DFT results

| Crystal | Space group | Case | Theory | Remark | Result | experiment |
|---|---|---|---|---|---|---|
| lithium niobium sulfide LiNbS3 | R3c, No. 161 | (11-20) surface, 9.5 Å thick layer | DFT (PBE) | - | calculated direct gap E_g,dir 1.251 eV | - |
| intermetallic CoAl7 | P-1, No. 2 | - | DFT (PBE) | - | density of states N(E) averaged over approximately E_F ± 0.4 eV 0.450 states/eV per atom | - |
| Ga3SbS4(100) slab | I4/mmm, No. 139 | 10.8 Å thick layer | MACE-MPA-0 (machine-learned potential) | - | specific surface energy 0.0 J/m² | - |
| hafnium zirconium oxide HfZrO4 | Pmmn, No. 59 | (010) surface, 5.4 Å thick layer | DFT (PBE) | - | electron affinity (EA) 2.2 eV | - |
| scandium copper indium oxide ScCu2InO4 | P-3m1, No. 164 | Mg_Cu defect, 12.5% Mg substitution | HSEsol | - | calculated width of the largest electronic gap close to E_F 1.553 eV; calculated HOMO-LUMO gap 0.000 eV | - |
| willemite-II Si3N4 | I-43d, No. 220 | Al_Si defect, substitution level 1/12 | DFT (r2SCAN) | - | energy of substitution 1.0 eV | - |
| CdZnSeTe(11-20) slab | R3m, No. 160 | 19.7 Å thick layer | HSE06@PBE | - | electron affinity (EA) 4.2 eV | - |
| intermetallic Ti4Nb3Al9 | P4/mmm, No. 123 | Ti_Nb^0 defect (site 1 of 2), 32-atom simulation cell | DFT (PBE) | - | density of states N(E) averaged over approximately E_F ± 0.4 eV 0.634 states/eV per atom | - |
| roaldite (Fe4N) | - | - | AM05 | - | magnetic moment 2.0 μ_B/atom | saturation moment per atom = 1.78 μB (cubic, low temperature) |
| hexagonal close-packed Zn | - | - | PET-OMAD-S (machine-learned potential) | - | average volume per atom 14 Å³ per atom | volume = 15.21 Å³/atom (diffraction) |
| palladium nickel germanide PdNiGe | P4/nmm, No. 129 | (100) surface, 7.2 Å thick layer | DFT (PBEsol) | - | specific surface energy 1.8 J/m² | - |
| cobalt nickel phosphide Co3Ni3P4 | Pmm2, No. 25 | - | DFT (PBE) | - | a-axis lattice constant 3.165 Å; lattice parameter b 6.395 Å; cell length c 5.838 Å; mass density 6.699 g cm⁻³; mean NN distance 2.183 Å; average distance from Ni to its 4 nearest neighbors 2.241 Å | - |
| La2SbBi | R-3m, No. 166 | - | DFT (PBEsol) | - | density of states N(E) averaged over approximately E_F ± 0.2 eV 0.161 states/eV per atom; Fermi velocity averaged over the Fermi surface 5.114 10⁵ m/s | - |
| strontium telluride SrTe | - | thin film exposing the (110) face, about 9 Å thick, with zinc in place of the outermost strontium | DFT (PBE) | - | calculated direct gap E_g,dir 0.197 eV | - |
| In4Se3S | C2/m, No. 12 | - | PBE+D3(BJ) | - | a-axis lattice constant 33.84 Å; lattice parameter b 3.984 Å; cell length c 6.892 Å; mass density 5.312 g cm⁻³; mean NN distance 2.608 Å; interaxial angle β in the conventional cell 101.5 degrees | - |
| intermetallic CuAl7 | R-3m, No. 166 | Al_Cu^0 defect, supercell size: 32 atoms, chemical potential limit: Al-rich | MACE-MPA-0 (machine-learned potential) | - | defect formation enthalpy ΔH_f 0.2 eV | - |
| Al2CTe(11-20) slab | R3m, No. 160 | 9.1 Å thick layer | DFT (PBE) | - | calculated band gap E_g 0.5 eV | - |
| SnHfGe2 | R3m | - | DFT (PBE) | - | a-axis lattice constant 4.345 Å; cell length c 21.65 Å; mass density 6.227 g cm⁻³; mean NN distance 2.670 Å; shortest interatomic contact 2.653 Å | - |
| InGaO3 | R3c | - | DFT (PBE) | - | average volume per atom 12 Å³ per atom | InGaO3 (P63/mmc): volume = 11.42 Å³/atom (diffraction) |
| Be2SeS | P-4m2 | - | hybrid DFT (HSE06) | doubtful: it includes the strain energy of another functional's geometry | excess enthalpy over a mechanical mixture of F-43m BeSe and F-43m BeS 16.26 meV/atom | - |
| In4AsP2Sb | P-42m, No. 111 | - | PET-MAD-S 1.6 (machine-learned potential) | - | formation energy per atom -0.3 eV per atom | - |
| sphalerite-type CdSe(110) slab | - | 6.6 Å thick layer | HSE06@PBE | - | calculated direct gap E_g,dir 2.229 eV | bulk CdSe (sphalerite, F-43m): band gap = 1.7 eV (300 K, direct) |
| cubic BaSnO3 | Pm-3m, No. 221 | - | hybrid DFT (HSE06) | - | calculated width of the largest electronic gap close to E_F 2.455 eV; calculated HOMO-LUMO gap 2.455 eV | band gap = 3.17 eV (cubic perovskite, single crystal, 5 K, optical absorption) |
| Y2O3 | Pbcn | - | MACE-MPA-0 (machine-learned potential) | - | incompressibility 143 GPa | Y2O3 (Ia-3): bulk modulus = 146 GPa (powder, equation of state) |
| WVC2 | Pmm2 | B substituting for C (next to 4 V and 2 W), 25% B | DFT-LDA | - | density of states N(E) averaged over approximately E_F ± 0.4 eV 0.783 states/eV per atom; M_tot per cell 0.002 Bohr magnetons; largest atomic spin magnetic moment 0.001 Bohr magnetons | - |
| Mg2ZnSi3N6(010) slab | Cm, No. 8 | 4.6 Å thick layer | DFT (PBE) | - | ionisation energy 5.0 eV | - |
| Ni4As3Se5 | R3, No. 146 | Pd_Ni defect (next to 3 As and 3 Se), substitution level 1/8 | DFT (PBE) | doubtful: it includes the strain energy of another functional's geometry | energy of substitution -0.1 eV | - |
| 2H-WSSe | - | Cl_S defect, substitution level 1/8 | hybrid DFT (HSE06) | - | calculated HOMO-LUMO gap 0.000 eV; largest atomic spin magnetic moment 0.309 Bohr magnetons | - |
| magnesium zinc oxide Mg5Zn2O7 | C2/m, No. 12 | (001) surface, 13.2 Å thick layer | DFT (PBE) | doubtful: it includes the strain energy of another functional's geometry | specific surface energy 1.3 J/m² | - |
| orthorhombic MgSiN2 | Pna21 | (100) surface, 10.6 Å film | PW91 | doubtful: it includes the strain energy of another functional's geometry | specific surface energy 1.9 J/m² | - |
| tungsten rhenium selenide WReSe4 | Cm, No. 8 | two-dimensional crystal, 3-layer stack | PBE+rVV10L | - | work function 4.2 eV | - |
| Pb4SnSe4Te | Cm | neutral Te interstitial, 30-atom cell, from the pure elements | DFT (PBE) | doubtful: it includes the strain energy of another functional's geometry | defect formation enthalpy ΔH_f 2.9 eV | - |